First-principles data

Q: What does r²SCAN give for Sr2BiOsO6 in C2/m?
A: The maximum local magnetic moment is 1.37 μ_B, the magnetic polarization J is 0.00 T and the ferromagnetic stabilization energy relative to the lowest competing magnetic order is -38 meV per magnetic atom.

Q: What does r²SCAN give for NaCrF3 in Cc (remark: the magnetic order is undecided)?
A: The maximum local magnetic moment is 3.09 μ_B, the magnetic polarization J is 0.71 T and the ferromagnetic stabilization energy relative to the lowest competing magnetic order is 0.0 meV per magnetic atom.

Task: estimate the r²SCAN+rVV10 result for Ac2NiO6Pd in No. 14.
Answer: maximum local magnetic moment 1.43 μ_B, magnetic polarization J 0.00 T and ferromagnetic stabilization energy relative to the lowest competing magnetic order -68 meV per magnetic atom

Task: estimate the r²SCAN+U result for FeOCl in Pmmn.
Answer: maximum local magnetic moment 3.90 μ_B, magnetic polarization J 0.00 T and ferromagnetic stabilization energy relative to the lowest competing magnetic order -108 meV per magnetic atom

Task: estimate the r²SCAN result for Na2O4Ru in No. 227.
Answer: maximum local magnetic moment 0.78 μ_B, magnetic polarization J 0.00 T and ferromagnetic stabilization energy relative to the lowest competing magnetic order -34 meV per magnetic atom

Q: What does PBE give for CrO3V in No. 148?
A: The maximum local magnetic moment is 2.22 μ_B, the magnetic polarization J is 0.00 T, the absolute value of the spin polarization at E_F is 0.0 % and the ferromagnetic stabilization energy relative to the lowest competing magnetic order is -99 meV per magnetic atom.

Task: estimate the r²SCAN result for K3Mn4O8 in No. 12.
Answer: maximum local magnetic moment 3.25 μ_B, magnetic polarization J 0.42 T and ferromagnetic stabilization energy relative to the lowest competing magnetic order -38 meV per magnetic atom

Q: What does r²SCAN+rVV10 give for Br6CdMo in No. 5?
A: The maximum local magnetic moment is 1.51 μ_B, the magnetic polarization J is 0.10 T and the ferromagnetic stabilization energy relative to the lowest competing magnetic order is 5 meV per magnetic atom.

Task: estimate the r²SCAN+U result for K3O12U4 in No. 129 (remark: the magnetic order is undecided).
Answer: maximum local magnetic moment 0.92 μ_B, magnetic polarization J 0.04 T and ferromagnetic stabilization energy relative to the lowest competing magnetic order -11 meV per magnetic atom

Measurements on CoFeRuSi (F-43m) find a saturation moment per atom of 1.2 μB (5 K, isothermal magnetisation).
Q: What does PBE give for CoFeRuSi in No. 216?
A: The maximum local magnetic moment is 2.88 μ_B, the magnetic polarization J is 1.13 T, the absolute value of the spin polarization at E_F is 26 % and the ferromagnetic stabilization energy relative to the lowest competing magnetic order is 48 meV per magnetic atom.

Q: What does r²SCAN give for Co16Si7V6 in No. 225?
A: The maximum local magnetic moment is 1.22 μ_B, the magnetic polarization J is 0.00 T, the absolute value of the spin polarization at E_F is 0.0 % and the ferromagnetic stabilization energy relative to the lowest competing magnetic order is -18 meV per magnetic atom.

Q: What does PBE give for GdMgZn in No. 189?
A: The maximum local magnetic moment is 7.09 μ_B, the magnetic polarization J is 1.25 T, the absolute value of the spin polarization at E_F is 29 % and the ferromagnetic stabilization energy relative to the lowest competing magnetic order is 15 meV per magnetic atom.

Task: estimate the r²SCAN+U result for MnNi4O5 in No. 194.
Answer: maximum local magnetic moment 4.20 μ_B, magnetic polarization J 0.00 T and ferromagnetic stabilization energy relative to the lowest competing magnetic order -91 meV per magnetic atom

Q: What does PBE give for Ba2Cu3MnSb4 in No. 115?
A: The maximum local magnetic moment is 3.63 μ_B, the magnetic polarization J is 0.17 T, the absolute value of the spin polarization at E_F is 19 % and the ferromagnetic stabilization energy relative to the lowest competing magnetic order is 0.9 meV per magnetic atom.

Task: estimate the r²SCAN result for GeMnNi in No. 189.
Answer: maximum local magnetic moment 3.63 μ_B, magnetic polarization J 1.04 T, absolute value of the spin polarization at E_F 13 % and ferromagnetic stabilization energy relative to the lowest competing magnetic order 26.1 meV per magnetic atom

Q: What does r²SCAN give for GdLiO2 in No. 14?
A: The maximum local magnetic moment is 6.83 μ_B, the magnetic polarization J is 0.00 T and the ferromagnetic stabilization energy relative to the lowest competing magnetic order is -2.6 meV per magnetic atom.

Q: What does r²SCAN give for Ag2CoF6 in No. 7?
A: The maximum local magnetic moment is 2.92 μ_B and the magnetic polarization J is 0.00 T.

Task: estimate the r²SCAN+U result for Ac2CrNiO6 in No. 139.
Answer: maximum local magnetic moment 1.74 μ_B, magnetic polarization J 0.38 T and ferromagnetic stabilization energy relative to the lowest competing magnetic order 17 meV per magnetic atom

Q: What does HSE06 give for Mn2O7Se2 in No. 5?
A: The maximum local magnetic moment is 3.25 μ_B, the magnetic polarization J is 0.00 T and the ferromagnetic stabilization energy relative to the lowest competing magnetic order is -47 meV per magnetic atom.

Task: estimate the r²SCAN+U result for Suzuki-type Cl8FeLi6.
Answer: maximum local magnetic moment 3.61 μ_B, magnetic polarization J 0.00 T and ferromagnetic stabilization energy relative to the lowest competing magnetic order -1 meV per magnetic atom

Q: What does r²SCAN+rVV10 give for LuMnRbTe3 in No. 63?
A: The maximum local magnetic moment is 4.24 μ_B, the magnetic polarization J is 0.00 T and the ferromagnetic stabilization energy relative to the lowest competing magnetic order is -71 meV per magnetic atom.

Task: estimate the HSE06 result for Ca3FeO4 in No. 166.
Answer: maximum local magnetic moment 3.56 μ_B, magnetic polarization J 0.46 T and ferromagnetic stabilization energy relative to the lowest competing magnetic order 0.0 meV per magnetic atom

Task: estimate the r²SCAN result for CrH2 in No. 62.
Answer: maximum local magnetic moment 2.51 μ_B, magnetic polarization J 0.00 T, absolute value of the spin polarization at E_F 0.0 % and ferromagnetic stabilization energy relative to the lowest competing magnetic order -454 meV per magnetic atom

Q: What does r²SCAN+U+rVV10 give for MnRuBr5 in C2/m?
A: The maximum local magnetic moment is 4.50 μ_B, the magnetic polarization J is 0.00 T and the ferromagnetic stabilization energy relative to the lowest competing magnetic order is -4 meV per magnetic atom.